Q: What does r2SCAN give for LaCr2Si2C (P4/mmm)?
A: The maximum magnetic moment on an individual atom is 1.54 Bohr magnetons, the magnetization is 0.00 T, the magnitude of the spin polarization at the Fermi level is 0.00 % and the ferromagnetic stabilization energy relative to the lowest competing magnetic order is -11 meV per magnetic atom.

Q: What does r2SCAN give for triclinic silver(II) hexafluoroantimonate (P-1, triclinic)?
A: The maximum magnetic moment on an individual atom is 0.62 Bohr magnetons, the magnetization is 0.00 T and the ferromagnetic stabilization energy relative to the lowest competing magnetic order is -1 meV per magnetic atom.

Task: estimate the r2SCAN result for orthorhombic MnFeP (Pnma, orthorhombic).
Answer: maximum magnetic moment on an individual atom 3.34 Bohr magnetons, magnetization 1.34 T, magnitude of the spin polarization at the Fermi level 15 % and ferromagnetic stabilization energy relative to the lowest competing magnetic order 14 meV per magnetic atom
In experiments on MnFeP (Pnma), the ordered moment is 2.6 μB (for Mn).

Q: What does r2SCAN+rVV10 give for tetragonal YNi2Ga2 (P4/nmm, tetragonal) (remark: the magnetic order is undecided)?
A: The maximum magnetic moment on an individual atom is 0.33 Bohr magnetons, the magnetization is 0.00 T, the magnitude of the spin polarization at the Fermi level is 0.00 % and the ferromagnetic stabilization energy relative to the lowest competing magnetic order is -1 meV per magnetic atom.

Task: estimate the r2SCAN result for monoclinic LiMn2Al8 (Cm, monoclinic).
Answer: maximum magnetic moment on an individual atom 2.55 Bohr magnetons, magnetization 0.00 T, magnitude of the spin polarization at the Fermi level 0.00 % and ferromagnetic stabilization energy relative to the lowest competing magnetic order -62 meV per magnetic atom

Q: What does r2SCAN give for NiWO4 (P21/c)?
A: The maximum magnetic moment on an individual atom is 1.62 Bohr magnetons, the magnetization is 0.00 T and the ferromagnetic stabilization energy relative to the lowest competing magnetic order is -12 meV per magnetic atom.
In experiments on NiWO4 (P2/c), the ordered moment is 2.25 μB (single crystal, for Ni, single-crystal neutron diffraction).

Q: What does r2SCAN+U give for tetragonal Ca3Fe2Zr2SiO12 (I4_1/acd, tetragonal)?
A: The maximum magnetic moment on an individual atom is 3.78 Bohr magnetons, the magnetization is 0.00 T and the ferromagnetic stabilization energy relative to the lowest competing magnetic order is -14 meV per magnetic atom.

Task: estimate the r2SCAN result for tetragonal Ta4Fe4Si7 (I4/mmm, tetragonal).
Answer: maximum magnetic moment on an individual atom 1.58 Bohr magnetons, magnetization 0.00 T, magnitude of the spin polarization at the Fermi level 0.00 % and ferromagnetic stabilization energy relative to the lowest competing magnetic order -25 meV per magnetic atom

Task: estimate the r2SCAN result for hexagonal Fe2Co3Ga (P-62m, hexagonal).
Answer: maximum magnetic moment on an individual atom 2.82 Bohr magnetons, magnetization 1.73 T, magnitude of the spin polarization at the Fermi level 52 % and ferromagnetic stabilization energy relative to the lowest competing magnetic order 126 meV per magnetic atom

Task: estimate the revTPSS result for monoclinic CrV2S4 (C2/m, monoclinic).
Answer: maximum magnetic moment on an individual atom 2.39 Bohr magnetons, magnetization 0.00 T, magnitude of the spin polarization at the Fermi level 0.00 % and ferromagnetic stabilization energy relative to the lowest competing magnetic order -46 meV per magnetic atom

Task: estimate the r2SCAN result for rhombohedral Mn6Co6Ga3Ge (R3m, rhombohedral).
Answer: maximum magnetic moment on an individual atom 3.37 Bohr magnetons, magnetization 0.79 T, magnitude of the spin polarization at the Fermi level 79 % and ferromagnetic stabilization energy relative to the lowest competing magnetic order -74 meV per magnetic atom

Task: estimate the r2SCAN result for Rb2MnCl6 (Fm-3m).
Answer: maximum magnetic moment on an individual atom 2.92 Bohr magnetons, magnetization 0.00 T and ferromagnetic stabilization energy relative to the lowest competing magnetic order -3 meV per magnetic atom

Q: What does r2SCAN give for L12 VPd3?
A: The maximum magnetic moment on an individual atom is 1.86 Bohr magnetons, the magnetization is 0.00 T, the magnitude of the spin polarization at the Fermi level is 0.00 % and the ferromagnetic stabilization energy relative to the lowest competing magnetic order is -82 meV per magnetic atom.

Q: What does r2SCAN give for tetragonal LiTiO2 (I4_1/amd, tetragonal)?
A: The maximum magnetic moment on an individual atom is 0.29 Bohr magnetons, the magnetization is 0.00 T, the magnitude of the spin polarization at the Fermi level is 0.00 % and the ferromagnetic stabilization energy relative to the lowest competing magnetic order is -5 meV per magnetic atom.

Q: What does r2SCAN give for hexagonal ScHfSn (P6_3/mmc, hexagonal)?
A: The maximum magnetic moment on an individual atom is 0.27 Bohr magnetons, the magnetization is 0.12 T, the magnitude of the spin polarization at the Fermi level is 18 % and the ferromagnetic stabilization energy relative to the lowest competing magnetic order is 5 meV per magnetic atom.

Task: estimate the r2SCAN result for tetragonal ThFe2Ge2 (I4/mmm, tetragonal).
Answer: maximum magnetic moment on an individual atom 2.62 Bohr magnetons, magnetization 0.00 T, magnitude of the spin polarization at the Fermi level 0.00 % and ferromagnetic stabilization energy relative to the lowest competing magnetic order -11 meV per magnetic atom

Q: What does r2SCAN+U give for ZnCrP2O7 (P-1) (remark: the magnetic order is undecided)?
A: The maximum magnetic moment on an individual atom is 3.10 Bohr magnetons, the magnetization is 0.38 T and the ferromagnetic stabilization energy relative to the lowest competing magnetic order is -1 meV per magnetic atom.

Q: What does r2SCAN+U give for MnSb2O4 (P42/mbc)?
A: The maximum magnetic moment on an individual atom is 4.21 Bohr magnetons, the magnetization is 0.00 T and the ferromagnetic stabilization energy relative to the lowest competing magnetic order is -26 meV per magnetic atom.
When MnSb2O4 (P42/mbc) is measured, the ordered moment is 4.52 μB (for Mn, neutron powder diffraction).

Task: estimate the r2SCAN result for cubic perovskite strontium ferrate(IV) (remark: the magnetic order is undecided).
Answer: maximum magnetic moment on an individual atom 3.20 Bohr magnetons, magnetization 0.82 T, magnitude of the spin polarization at the Fermi level 13 % and ferromagnetic stabilization energy relative to the lowest competing magnetic order 6 meV per magnetic atom
In experiments on SrFeO3 (Pm-3m), the ordered moment is 2.7 μB (perovskite, for Fe, 77 K, helical spin structure) and the saturation moment per atom is 0.7 μB (in a saturating field, 4 K, pulsed-field magnetization along [111]).

Q: What does r2SCAN give for NbCoAs (Pnma)?
A: The maximum magnetic moment on an individual atom is 0.84 Bohr magnetons, the magnetization is 0.23 T, the magnitude of the spin polarization at the Fermi level is 6 % and the ferromagnetic stabilization energy relative to the lowest competing magnetic order is 23 meV per magnetic atom.

Q: What does r2SCAN give for K2MnCr2Se6 (C2/m) (remark: the magnetic order is undecided)?
A: The maximum magnetic moment on an individual atom is 3.40 Bohr magnetons, the magnetization is 0.38 T and the ferromagnetic stabilization energy relative to the lowest competing magnetic order is 0.0 meV per magnetic atom.

Q: What does r2SCAN give for BiCrO3 (C2/c)?
A: The maximum magnetic moment on an individual atom is 2.39 Bohr magnetons, the magnetization is 0.00 T and the ferromagnetic stabilization energy relative to the lowest competing magnetic order is -32 meV per magnetic atom.
In the lab, it shows an ordered moment of 2.55 μB (for Cr, by neutron diffraction) and a saturation moment per atom of 0.01 μB (in a saturating field, approximate weak net moment of antiferromagnet, below 120 K).

Task: estimate the r2SCAN+U result for triclinic BaV13O18 (P-1, triclinic).
Answer: maximum magnetic moment on an individual atom 1.87 Bohr magnetons, magnetization 0.00 T and ferromagnetic stabilization energy relative to the lowest competing magnetic order -135 meV per magnetic atom

Task: estimate the r2SCAN+U+rVV10 result for rhombohedral Rb2Mn3Br8 (R-3m, rhombohedral) (remark: the magnetic order is undecided).
Answer: maximum magnetic moment on an individual atom 4.57 Bohr magnetons, magnetization 0.41 T and ferromagnetic stabilization energy relative to the lowest competing magnetic order 0.0 meV per magnetic atom

Q: What does r2SCAN+U give for triclinic AlW3O8 (P-1, triclinic)?
A: The maximum magnetic moment on an individual atom is 0.77 Bohr magnetons, the magnetization is 0.00 T and the ferromagnetic stabilization energy relative to the lowest competing magnetic order is -74 meV per magnetic atom.

Q: What does r2SCAN give for Sr10MnRu4O20 (I4/m) (remark: the magnetic order is undecided)?
A: The maximum magnetic moment on an individual atom is 3.13 Bohr magnetons, the magnetization is 0.32 T and the ferromagnetic stabilization energy relative to the lowest competing magnetic order is 2 meV per magnetic atom.

Task: estimate the r2SCAN+U result for vanadium dioxide(B) (C2/m, monoclinic).
Answer: maximum magnetic moment on an individual atom 1.05 Bohr magnetons, magnetization 0.34 T, magnitude of the spin polarization at the Fermi level 100 % and ferromagnetic stabilization energy relative to the lowest competing magnetic order 7 meV per magnetic atom

Q: What does r2SCAN+rVV10 give for monoclinic TlPdF6 (C2/c, monoclinic)?
A: The maximum magnetic moment on an individual atom is 0.60 Bohr magnetons and the magnetization is 0.00 T.

Q: What does r2SCANh give for RbPd3O6 (C2/m) (remark: the magnetic order is undecided)?
A: The maximum magnetic moment on an individual atom is 0.57 Bohr magnetons, the magnetization is 0.00 T and the ferromagnetic stabilization energy relative to the lowest competing magnetic order is -1 meV per magnetic atom.

Task: estimate the r2SCAN+U result for Cu4O(PO4)2 (Pnma) (remark: the magnetic order is undecided).
Answer: maximum magnetic moment on an individual atom 0.73 Bohr magnetons, magnetization 0.07 T and ferromagnetic stabilization energy relative to the lowest competing magnetic order -9 meV per magnetic atom

Task: estimate the r2SCANh result for V4O7 (P-1).
Answer: maximum magnetic moment on an individual atom 1.44 Bohr magnetons, magnetization 0.63 T and ferromagnetic stabilization energy relative to the lowest competing magnetic order 2 meV per magnetic atom

Q: What does r2SCAN+U give for triclinic SrNi2(PO4)2 (P-1, triclinic)?
A: The maximum magnetic moment on an individual atom is 1.71 Bohr magnetons, the magnetization is 0.00 T and the ferromagnetic stabilization energy relative to the lowest competing magnetic order is -3 meV per magnetic atom.